DFT results

| crystal | space group | system | expt. | theory | remark | result |
|---|---|---|---|---|---|---|
| Fe-Rh-Al compound FeRh3Al2 | P4/mmm, no. 123 | -0.8% biaxial strain in the (001) plane | - | LDA | - | DOS near E_F (about ±0.2 eV) 0.489 states/eV per atom; spin polarization ratio near the Fermi energy -60.96 %; highest spin magnetic moment among all atomic sites 2.943 μ_B; magnetocrystalline anisotropy energy (positive for an easy axis) 0.007 meV per atom; magnetocrystalline anisotropy energy density (positive for an easy axis) 0.090 MJ/m³; element-resolved orbital moment for the most magnetic element 0.070 μ_B |
| NiWO4 | P2/c | - | band gap = 3.0 eV (monoclinic wolframite, powder, 300 K, optical absorption) | sX-LDA | - | computed band gap E_g 3.97 eV |
| Zr2N2O | I4/mmm | +3% biaxial strain in the (100) plane | - | LDA | - | average volume per atom 17.3 Å³ per atom |
| La2Rh4NiAs3 | P-4m2 | - | - | LDA | doubtful: it includes the strain energy of another functional's geometry | E_form -0.87 eV per atom |
| Ta-V-Pd compound Ta6V2Pd | Immm, no. 71 | - | - | PET-OMAD-S (machine-learned potential) | - | average volume per atom 16.3 Å³ per atom |
| D1a MoNi4 | - | -1% biaxial strain in the (110) plane | unstrained MoNi4 (I4/m): volume = 11.66 Å³/atom (diffraction) | PBEsol | - | average volume per atom 11.1 Å³ per atom |
| In2B4AsPSb4 | Cm | - | - | PET-OMAD-S (machine-learned potential) | - | E_form 0.25 eV per atom |
| elpasolite Cs2NaScCl6 | - | on the lattice of Cs2NaTbCl6 | - | HSE06 | - | computed direct gap E_g,dir 5.544 eV |